Simulation summary

DFT (r2SCAN) run on PbSn (I-4m2) finished: E_form = 0.12 eV atom⁻¹
rSCAN run on W2MoTa (Pmmm) (remark: doubtful: it includes the strain energy of another functional's geometry) finished: E_form = -0.11 eV atom⁻¹
SevenNet-l3i5 (machine-learned potential) run on gallium antimonide, nanosheet finished: E_form = 0.05 eV atom⁻¹
SevenNet-0 (machine-learned potential) run on TiHfPb2O6 (P4mm) finished: E_form = -2.48 eV atom⁻¹
DFT-PBEsol run on SnSiO4 (P-3m1) (remark: doubtful: it includes the strain energy of another functional's geometry) finished: E_form = -1.85 eV atom⁻¹
DFT-PBE run on Zn3CdS3Se (Cm) finished: E_form = -0.74 eV atom⁻¹
r2SCAN+D3(BJ) run on ZnSn2MgO4 (P4/nmm) finished: E_form = -1.64 eV atom⁻¹
DFT (r2SCAN) run on Co2CaO4 (Fd-3m) finished: E_form = -1.84 eV atom⁻¹
DFT-PBE run on AlGa2B3P6 (P3m1) (remark: doubtful: it includes the strain energy of another functional's geometry) finished: E_form = 0.10 eV atom⁻¹
DFT (r2SCAN) run on AlIn2PSb2 (I-4m2) (remark: doubtful: it includes the strain energy of another functional's geometry) finished: E_form = -0.26 eV atom⁻¹
PBE+U run on Li2Ti3VO8 (P63mc) finished: E_form = -3.09 eV atom⁻¹
DFT-PBEsol run on GaBO2Te (Cc) finished: E_form = -1.20 eV atom⁻¹
DFT-PBEsol run on Ti2SnHfO8 (P2) (remark: doubtful: it includes the strain energy of another functional's geometry) finished: E_form = -2.89 eV atom⁻¹
DFT (LDA) run on Pb3SiC2 (P3m1) finished: E_form = 0.83 eV atom⁻¹
PW91 run on InCuAg (Imma) finished: E_form = 0.07 eV atom⁻¹
SevenNet-l3i5 (machine-learned potential) run on Li4SnSiP4 (Amm2) (remark: doubtful: it relaxed to a cell whose proportions differ from the given one's by over 8%) finished: E_form = -0.18 eV atom⁻¹
DFT-PBE run on Cu2CaBaSe4 (P4/mmm) finished: E_form = -0.95 eV atom⁻¹
PBEsol+D3 run on γ-silicon nitride (Fd-3m) (remark: doubtful: it includes the strain energy of another functional's geometry) finished: E_form = -1.44 eV atom⁻¹; vs experiment: formation enthalpy = -776 kJ/mol (powder, oxide melt drop solution calorimetry)
PET-OMat-S (machine-learned potential) run on Ni2Co2GeSi3 (Pm) finished: E_form = -0.44 eV atom⁻¹
PBE+U run on FeVNiO4 (Cc) finished: E_form = -1.84 eV atom⁻¹
DFT-PBEsol run on TiSi3O8 (R3m) finished: E_form = -2.90 eV atom⁻¹
PET-OMat-S (machine-learned potential) run on GaCuSTe (Pm) finished: E_form = -0.19 eV atom⁻¹
DFT-PBE run on AlB5P6 (Cm) finished: E_form = -0.29 eV atom⁻¹
DFT-PBE run on CoTmP (Pnma) finished: E_form = -1.05 eV atom⁻¹